[MEAM (force field)] Co1 Cu2 (I4/mmm), (001) slab, 16.9 Å film: surface energy = 1.39 J/m2
[PW91] C2 Hf1 Si1 (R3m), neutral Hf vacancy, 28-atom cell (remark: doubtful: the moment doesn't fit the electron count, so bands are partly filled on this k-mesh): net spin moment of the cell = 0.871 μB, largest spin moment on one atom = 0.097 μB
[SCAN] GeSiCSn (P3m1): density of states within about 0.4 eV of the Fermi level = 0.152 states/eV per atom
[DFT-HSE06] Ge1 N2 O1 Si1 (Cm), (010) slab, 7.5 Å film: theoretical band gap = 2.90 eV
[PET-OMat-S (machine-learned potential)] ordered ZnS0.6Se0.4 (C2), (100) slab, 4.3 Å film: surface energy = 0.57 J/m2
[DFT-r2SCAN] full-Heusler CrCo2Si: lattice constant a = 5.589 Å
[MACE-MPA-0 (machine-learned potential)] Ag1 Co3 (I4/mmm), (100) slab, 7.4 Å film: surface energy = 1.55 J/m2
[DFT-PBEsol] Ca2NBr (R-3m), (11-20) surface, 5.5 Å film: surface energy = 0.96 J/m2
[PET-OMat-S+D3(BJ) (machine-learned potential)] Ca1 Lu2 S4 (I4_1/amd), In at the Ca position, 1 in 4: substitution energy = 3.54 eV
[DFT-PBE] AgCu3O2 (R-3m), (0001) surface, 9.4 Å film: theoretical smallest direct gap = 0.990 eV
[MACE-MPA-0 (machine-learned potential)] Al1 Ru1 Ti2 (P4/mmm), (110) slab, 4.4 Å film: surface energy = 1.74 J/m2
[DFT-PBEsol] ordered Zr0.5Ti0.5N (R-3m): density of states within about 0.4 eV of the Fermi level = 0.363 states/eV per atom
[rSCAN] S1 Se1 W1 (R3m), two-dimensional (2D) nanosheet, 2 layers (remark: doubtful): ionization potential = 5.88 eV
[PET-OMat-S (machine-learned potential)] ordered In0.25Ga0.25Al0.5Sb (Cm), (010) slab, 6.6 Å film: surface energy = 0.47 J/m2
[DFT-PBEsol] ordered Ga0.5Al0.5As (Cm), neutral Al-on-Ga antisite defect (site 2 of 4), 32-atom cell: mean outward shift of the defect site's first shell of neighbours = -0.006 Å, largest shift of a host atom = 0.007 Å
[PET-OMat-S (machine-learned potential)] Hf4Se3STe4, sheet: formation energy = -1.11 eV/atom
[HSE06@PBE] defect stannite zinc indium selenide: theoretical band gap = 1.68 eV [experimental value: ZnIn2Se4 (I-42m): band gap 1.82 eV (film, 293 K, optical absorption)]
[DFT-PBE] Mg1 O6 Zn5 (P3m1), P at the O position (site 2 of 6), 1 in 18: lattice constant a = 3.314 Å, lattice constant c = 16.10 Å, mean distance from the doped site to its 4 nearest neighbours = 2.283 Å, change in volume per atom = 3.184 %
[DFT-PBEsol] MoIr3 (Pm-3m), (111) surface, 11.1 Å film: mean distance to the nearest neighbour = 2.651 Å, distance between the film's outermost nuclei = 8.792 Å, shortest distance between two atoms = 2.579 Å
[DFT-r2SCAN] cadmium selenide, (110) surface slab, about 8 Å thick, with S for the outermost Se: electron affinity = 4.69 eV
[PBE0@PBE] ZrPtS2Se2 (Pm), sheet, 2 layers: theoretical band gap = 1.61 eV
[DFT-PBE] ordered Zr0.5Ti0.5H (P-4m2): density of states within about 0.4 eV of the Fermi level = 0.644 states/eV per atom
[DFT-r2SCAN] As1 Ni1 Rh1 (P4/nmm), neutral Rh vacancy, 24-atom cell: density of states within about 0.4 eV of the Fermi level = 0.323 states/eV per atom
[rev-vdW-DF2] CuSn3O4 (I4mm), sheet, 2 layers: density of states within about 0.2 eV of the Fermi level = 0.249 states/eV per atom, spin polarisation near the Fermi level = 12.59 %, largest spin moment on one atom = 0.283 μB
[DFT-PBE] ordered ZnS0.5Se0.5 (P-4m2), As at the S position, 1 in 8: lattice constant a = 3.962 Å, lattice constant c = 5.595 Å, mean distance from the doped site to its 4 nearest neighbours = 2.420 Å, change in volume per atom = 0.771 %
[DFT-r2SCAN] B2 C1 Te1 (P3m1), two-dimensional (2D) nanosheet, 1 layer (remark: doubtful): work function = 3.01 eV
[DFT-PBE] dicopper antimonide (P4/nmm): lattice constant a = 4.031 Å, lattice constant c = 6.153 Å [experimental value: a = 3.97, c = 6.07 Å (γ (C38))]
[AM05] Ta2VSi3C6 (P3m1), N substituting for C (next to 3 Si and 1 V), 16.7% N: density of states within about 0.4 eV of the Fermi level = 0.422 states/eV per atom, spin polarisation near the Fermi level = 12.98 %, net spin moment of the cell = 0.438 μB, largest spin moment on one atom = 0.338 μB
[PBE+D3(BJ)] Al1 In1 S3 (R32), Sn at the In position, 1 in 6 (remark: doubtful): net spin moment of the cell = 0.249 μB, largest spin moment on one atom = 0.055 μB
[rev-vdW-DF2] ordered Mg0.5Zn0.5I2 (P2/m): theoretical band gap = 1.88 eV
[PET-MAD-S 1.6 (machine-learned potential)] ordered Al0.25In0.5Ga0.25P (Pm): bulk modulus = 72 GPa
[HSEsol] Ge1 Se1 Sn2 Te2 (P3m1), (11-20) slab, 8.7 Å film: electron affinity = 4.04 eV